We ran mBEEF on CdHg2ZnTe4 (Pmm2) and found that its formation energy is -0.38 eV per atom.
We ran optB88-vdW on Mg2AuAs (Fm-3m) and found that its bulk elastic modulus is 71 GPa.
We ran MACE-MPA-0 (machine-learned potential) on cesium sodium iron chloride double perovskite (Fm-3m) (strained +0.75% in shear between [001] and [110]) and found that its min. optical phonon freq. at Γ (imag. as negative) is 32.39 1/cm.
We ran optB88-vdW on BaAg2Ga3 (P6/mmm) (in the BaAg2Sn3 lattice) and found that its calculated E_g is 0.00 eV.
We ran rev-vdW-DF2 on galena (lead sulphide) (Fm-3m) (strained +4.5% in shear between [110] and [001]) (remark: without LO-TO splitting) and found that its highest optical phonon frequency at Γ is 68 1/cm. In the lab, unstrained PbS (Fm-3m) shows a highest zone-centre phonon of 65.04 cm⁻¹ (300 K, zone-centre TO phonon).
When Sn2Pb3Se6 (C2) is calculated with HSE03, the mean atomic volume is 30.5 Å³/atom.
We ran SOGGA on Ga5N2As3 (R3m) (remark: without LO-TO splitting) and found that its highest optical phonon frequency at Γ is 603 1/cm.
We ran HISS on HfVGa (Imma) and found that its electronic DOS in a window of about ±0.2 eV centered on the Fermi energy is 0.633 states/eV per atom.
When Au3NbTe4 (P-43m) (-3% biaxial strain parallel to (110)) is calculated with PBEsol+DMFT, the largest local d moment surviving at long times in the paramagnet is 0.000 μ_B and the largest instantaneous d-shell magnetic moment is 1.747 μ_B.
When ordered W0.5Mo0.5S2 (P-6m2) (uniaxial strain ∥ [11-20]: -2%) is calculated with r2SCAN+rVV10, the mean atomic volume is 17.8 Å³/atom.
We ran PBEsol on ScMo2Al4 (I4/mmm) and found that its room-temperature resistivity is 20.5 μΩ cm.
When Be2Zn3CdS4Te2 (P1) is calculated with HSE06, the hole conductivity effective mass (directional harmonic mean) is 0.478 m_e, the G_H is 32.74 GPa, the E_Hill is 84.14 GPa, the highest zone-center phonon frequency of the computed cell is 549.4 1/cm, the Poisson's ratio (Hill) is 0.285 and the longitudinal sound velocity v_l (polycrystalline) is 4.865 km/s.
When MoRh (Cmmm) is calculated with optB88-vdW, the electronic DOS in a window of about ±0.2 eV centered on the Fermi energy is 0.926 states/eV per atom and the average Fermi velocity is 3.542 10⁵ m/s.
When CaSnSSe (Pmm2) is calculated with HSE06, the mean atomic volume is 25.7 Å³/atom.
We ran PBE0 on AlIn3P3Sb (Pm) (+1.2% uniaxial strain along [100]) and found that its calculated direct gap E_g,dir is 1.474 eV.
We ran PET-OMat-S (machine-learned potential) on In2GaP3 (P3m1) (-2.25% biaxial strain parallel to (0001)) and found that its average κ_L at 300 K is 33.21 W/m·K, its phonon thermal conductivity perpendicular to the c-axis at 300 K is 33.84 W/m·K, its c-axis lattice thermal conductivity at 300 K is 31.94 W/m·K and its direction-averaged lattice contribution to the thermal conductivity at 300 K with every element isotopically pure is 33.79 W/m·K.
When Mg3CdO4 (P3m1) is calculated with PBEsol, the min. optical phonon freq. at Γ (imag. as negative) is 59.86 1/cm.
When Zn2ZrO4 (Pbam) is calculated with HSE06+BSE, the 589 nm refractive index with excitonic contributions included is 2.111.
We ran BEEF-vdW on NaBrF2 (P63/mmc) (remark: doubtful: the cell is unstable against strain in DFT) and found that its second-order elastic constant C11 is 35.12 GPa, its second-order elastic constant C12 is 11.51 GPa, its second-order elastic constant C13 is 19.39 GPa, its second-order elastic constant C33 is 75.03 GPa and its second-order elastic constant C44 is -3.53 GPa.
When CdV4GaC2 (P-6m2) is calculated with LDA, the formation energy is -0.47 eV per atom.
We ran PET-OMat-S (machine-learned potential) on HfTi3Mo2Pt2 (I4mm) (+1.2% biaxial strain parallel to (110)) and found that its min. optical phonon freq. at Γ (imag. as negative) is 65.28 1/cm.
When Cu3Ge (I4/mmm) is calculated with WC, the mean atomic volume is 12.4 Å³/atom.
We ran PBEsol on Ir2PtNiAl2 (P4mm) and found that its electronic DOS in a window of about ±0.2 eV centered on the Fermi energy is 0.758 states/eV per atom, its G_H is 98.89 GPa, its E_Hill is 261.5 GPa, its second-order elastic constant C11 is 343.2 GPa, its second-order elastic constant C12 is 174.6 GPa and its second-order elastic constant C13 is 214.7 GPa.
We ran r2SCAN on Ba2TiNbO6 (Fm-3m) (at 6 GPa) and found that its e-ph coupling constant is 0.178 and its electronic MFP λ_e (T = 300 K) is 14.48 nm.